Compound, Space group, System, Theory, Remark, Result, observed
Co₄Ge₃Hf, "I4/mmm, tetragonal", -, PET-OMat-S (machine-learned potential), -, formation enthalpy -0.25 eV per atom, -
CdIn4P4S, R3m, +1% biaxial strain in the (0001) plane, PBEsol, -, V/N 25.7 Å^3/atom, -
MnFe2Si3, Cmmm, -, LDA, -, V/N 12.5 Å^3/atom, -
Au₂CoNi₂, "I4mm, tetragonal", -, HSE06, doubtful: it includes the strain energy of another functional's geometry, formation enthalpy 0.02 eV per atom, -
C₂₈H₁₈N₆, "P-1, triclinic", under an applied pressure of 1.5 GPa, r2SCAN+D3(BJ), -, calculated Eg^dir 0.217 eV, -
α-AgSbS2, C2/c, -2.4% biaxial strain in the (100) plane, r2SCAN, doubtful, hole effective mass (harmonic mean over directions) 1.149 m0, -
In₂O₇Si₂, "Fd-3m, cubic", -, HSE06, -, V/N 9.5 Å^3/atom, "In2O7Si2 (C2/m): volume 11.89 Å³/atom (300 K, diffraction)"
Cu4In3Bi, C2/m, -, PET-MAD-S 1.6 (machine-learned potential), -, shear modulus (VRH average) 18.50 GPa; VRH-averaged elastic modulus E 51.38 GPa; maximum zone-centre vibrational frequency of the computational cell 225.5 1/cm; total-energy difference E − E(ordered Pmm2) 6.761 meV atom⁻¹; Poisson's ratio from the Hill-averaged bulk and shear moduli 0.389; longitudinal wave velocity of the polycrystalline aggregate 3.413 km/s, -
Ni₄SbSn, "P4mm, tetragonal", under +1.5% shear between [001] and [110], r2SCAN+rVV10, -, calculated electronic band gap 0.00 eV, -
C₄H₈I₄Sn, "P-42₁c, tetragonal", under an applied pressure of 4.5 GPa, LDA, -, calculated electronic band gap 2.55 eV, -
AgCl₆LiPb₂, "R3, rhombohedral", -, PBEsol, -, conduction-band effective mass 1.37 m0, -
Ga₅N₃O₃, "Pmm2, orthorhombic", in the unit cell of Al₅N₃O₃, HSE06, -, calculated Eg^dir 3.544 eV, -